DFT results

Compound & Symmetry & Functional & Result & measured \\
\hline
zinc-blende GaAs & F-43m & GGA-PBE & Hill shear modulus 40.17 GPa; modulus of elasticity (Hill average) 98.55 GPa; c$_{11}$ 97.73 GPa; c$_{12}$ 41.27 GPa; c$_{44}$ 50.89 GPa & shear modulus 48.8 GPa (zincblende, isotropic polycrystal average), Young's modulus 117 GPa, C11 119.2 GPa (single crystal), C12 53.8 GPa (zincblende, 300 K, recommended value), C44 59.6 GPa (zincblende) \\
ordered Sb$_{2}$Se$_{0.5}$Te$_{2.5}$ & C2/m & GGA-PBEsol & Hill shear modulus 23.50 GPa; modulus of elasticity (Hill average) 58.27 GPa; Poisson's ratio (Hill) 0.240; polycrystalline longitudinal sound velocity 3.243 km s⁻¹; transverse wave speed c$_{T}$ in a polycrystalline solid 1.897 km s⁻¹; Debye temperature from elastic constants 200.2 K & - \\
Zn2GaAl3O8 & R-3m & MACE-MPA-0+D3(BJ) (machine-learned potential) & Hill shear modulus 92.86 GPa; modulus of elasticity (Hill average) 240.5 GPa; c$_{11}$ 340.4 GPa; c$_{12}$ 130.4 GPa; c$_{13}$ 112.6 GPa; c$_{33}$ 370.1 GPa & - \\
ordered Mg$_{0.5}$Cd$_{0.25}$Zn$_{0.25}$O & P4/mmm & GGA-PBEsol & Hill shear modulus 79.48 GPa; modulus of elasticity (Hill average) 204.3 GPa; c$_{11}$ 248.4 GPa; c$_{12}$ 115.3 GPa; c$_{13}$ 112.4 GPa; c$_{33}$ 250.8 GPa & - \\
Mg$_{3}$Pb$_{2}$SnSe$_{6}$ & C2/m & PET-OMat-S (machine-learned potential) & Hill shear modulus 27.54 GPa; modulus of elasticity (Hill average) 70.52 GPa; highest phonon frequency at q = 0 for the cell used in the calculation 216.7 cm^-1; enthalpy of mixing ΔH$_{mix}$ from the R$\bar{3}$m end members PbMgSe$_{2}$ and SnMgSe$_{2}$ 0.625 meV per atom; Poisson's ratio (Hill) 0.280; polycrystalline longitudinal sound velocity 3.893 km s⁻¹ & - \\
ordered LiAl$_{0.5}$Ga$_{0.5}$O$_{2}$ & Pc & SevenNet-l3i5 (machine-learned potential) & Hill shear modulus 49.64 GPa; modulus of elasticity (Hill average) 125.3 GPa; highest phonon frequency at q = 0 for the cell used in the calculation 758.8 cm^-1; enthalpy of mixing ΔH$_{mix}$ from the Pna21 end members LiGaO$_{2}$ and LiAlO$_{2}$ 3.616 meV per atom; Poisson's ratio (Hill) 0.262; polycrystalline longitudinal sound velocity 6.779 km s⁻¹ & - \\
Au3CuSn4 & C2/m & PET-OMAD-S (machine-learned potential) & Hill shear modulus 25.24 GPa; modulus of elasticity (Hill average) 68.90 GPa & - \\
TaScSrBaO$_{6}$ & F$\bar{4}$3m & GGA-PBEsol & Hill shear modulus 98.99 GPa; modulus of elasticity (Hill average) 247.3 GPa; highest phonon frequency at q = 0 for the cell used in the calculation 835.1 cm^-1; Poisson's ratio (Hill) 0.249; polycrystalline longitudinal sound velocity 6.646 km s⁻¹; transverse wave speed c$_{T}$ in a polycrystalline solid 3.842 km s⁻¹ & - \\
ZnSiSb$_{2}$ & R3m & PET-OMAD-S (machine-learned potential) & Hill shear modulus 18.95 GPa; modulus of elasticity (Hill average) 50.71 GPa; c$_{11}$ 81.65 GPa; c$_{12}$ 49.22 GPa; c$_{13}$ 29.98 GPa; c$_{33}$ 87.78 GPa & - \\
BiSbSeTe2 & Pm & MACE-MPA-0+D3(BJ) (machine-learned potential) & Hill shear modulus 16.54 GPa; modulus of elasticity (Hill average) 42.70 GPa & - \\
ordered CdSe$_{0.2}$Te$_{0.8}$ & R3m & bond-order (force field) & Hill shear modulus 16.80 GPa; modulus of elasticity (Hill average) 44.11 GPa; c$_{11}$ 64.01 GPa; c$_{12}$ 28.72 GPa; c$_{13}$ 25.39 GPa; c$_{33}$ 66.90 GPa & - \\
ScAlO3 & R32 & SevenNet-l3i5+D3(BJ) (machine-learned potential) & Hill shear modulus 100.0 GPa; modulus of elasticity (Hill average) 258.0 GPa; c$_{11}$ 366.4 GPa; c$_{12}$ 161.6 GPa; c$_{13}$ 125.0 GPa; c$_{33}$ 300.4 GPa & ScAlO3 (perovskite, Pnma): shear modulus 140 GPa (isotropic aggregate) \\
Zr3N4 & I-43d & PET-OMat-S (machine-learned potential) & Hill shear modulus 22.11 GPa; modulus of elasticity (Hill average) 62.39 GPa; c$_{11}$ 127.5 GPa; c$_{12}$ 110.7 GPa; c$_{44}$ 41.23 GPa; Poisson's ratio (Hill) 0.411 & Zr3N4 (Pnma): Young's modulus 171.5 GPa (film, mean of five paired hardness and modulus readings) \\
In$_{2}$ZnTe$_{2}$Se$_{2}$ & Fmm2 & PET-OMat-S (machine-learned potential) & Hill shear modulus 15.34 GPa; modulus of elasticity (Hill average) 38.70 GPa; highest phonon frequency at q = 0 for the cell used in the calculation 186.7 cm^-1; enthalpy of mixing ΔH$_{mix}$ from the I$\bar{4}$2m end members ZnIn$_{2}$Se$_{4}$ and ZnIn$_{2}$Te$_{4}$ 8.334 meV per atom; Poisson's ratio (Hill) 0.261; polycrystalline longitudinal sound velocity 3.008 km s⁻¹ & - \\
copper gallium sulfide & P3m1 & SevenNet-0 (machine-learned potential) & Hill shear modulus 21.87 GPa; modulus of elasticity (Hill average) 59.02 GPa; c$_{11}$ 92.56 GPa; c$_{12}$ 59.63 GPa; c$_{13}$ 39.67 GPa; c$_{33}$ 124.2 GPa & - \\
Ni2Al5 & R-3m & EAM (force field) & Hill shear modulus 49.41 GPa; modulus of elasticity (Hill average) 129.9 GPa; c$_{11}$ 183.6 GPa; c$_{12}$ 81.89 GPa; c$_{13}$ 76.79 GPa; c$_{33}$ 212.0 GPa & - \\
Li$_{3}$Cl$_{2}$Br & P3m1 & GGA-PBE & Hill shear modulus 8.03 GPa; modulus of elasticity (Hill average) 21.60 GPa; c$_{11}$ 34.60 GPa; c$_{12}$ 19.05 GPa & - \\
Cu$_{6}$Br$_{2}$FI$_{3}$ & P31m & GFN1-xTB (tight binding) & Hill shear modulus 12.00 GPa; modulus of elasticity (Hill average) 33.25 GPa; highest phonon frequency at q = 0 for the cell used in the calculation 236.2 cm^-1 & - \\
MnNa$_{2}$K$_{4}$Cl$_{8}$ & I4/mmm & GGA-PBEsol & Hill shear modulus 8.07 GPa; modulus of elasticity (Hill average) 21.18 GPa; highest phonon frequency at q = 0 for the cell used in the calculation 207.3 cm^-1; maximum local spin moment 4.333 μ_B; enthalpy of mixing ΔH$_{mix}$ from the Fm$\bar{3}$m end members Na$_{6}$MnCl$_{8}$ and K$_{6}$MnCl$_{8}$ 27.48 meV per atom; Poisson's ratio (Hill) 0.312 & - \\
PbF2 & Fm-3m & PET-MAD-S 1.6 (machine-learned potential) & Hill shear modulus 25.21 GPa; modulus of elasticity (Hill average) 67.96 GPa; c$_{11}$ 110.2 GPa; c$_{12}$ 56.38 GPa; c$_{44}$ 24.13 GPa; Poisson's ratio (Hill) 0.348 & shear modulus 22.97 GPa (fluorite, 300 K, Hill average of single-crystal elastic constants, ultrasonic pulse), Young's modulus 60.6 GPa (β), C11 88.8 GPa (cubic, single crystal, 300 K), C12 46.63 GPa (cubic, single crystal, 298 K), C44 20.84 GPa (single crystal, single-crystal elastic measurement), Poisson's ratio 0.33 (β) \\
ordered Zr$_{0.8}$Ti$_{0.2}$N & R$\bar{3}$m & MACE-MPA-0 (machine-learned potential) & Hill shear modulus 129.2 GPa; modulus of elasticity (Hill average) 331.3 GPa; c$_{11}$ 421.8 GPa; c$_{12}$ 159.7 GPa; c$_{13}$ 181.5 GPa; c$_{33}$ 395.9 GPa & - \\
Ga$_{2}$In$_{2}$As$_{3}$N & Fmm2 & SevenNet-0 (machine-learned potential) & Hill shear modulus 16.92 GPa; modulus of elasticity (Hill average) 45.35 GPa; highest phonon frequency at q = 0 for the cell used in the calculation 343.3 cm^-1; enthalpy of mixing ΔH$_{mix}$ from the P$\bar{4}$m2 end members InGaN$_{2}$ and InGaAs$_{2}$ 149.5 meV per atom & - \\
Al$_{2}$RhRu & P4/mmm & SevenNet-0 (machine-learned potential) & Hill shear modulus 57.50 GPa; modulus of elasticity (Hill average) 156.6 GPa; c$_{11}$ 253.9 GPa; c$_{12}$ 158.4 GPa; c$_{13}$ 154.1 GPa; c$_{33}$ 258.1 GPa & - \\
YLaGeO$_{5}$ & Pc & GGA-PBE & Hill shear modulus 34.94 GPa; modulus of elasticity (Hill average) 92.37 GPa; Poisson's ratio (Hill) 0.322 & - \\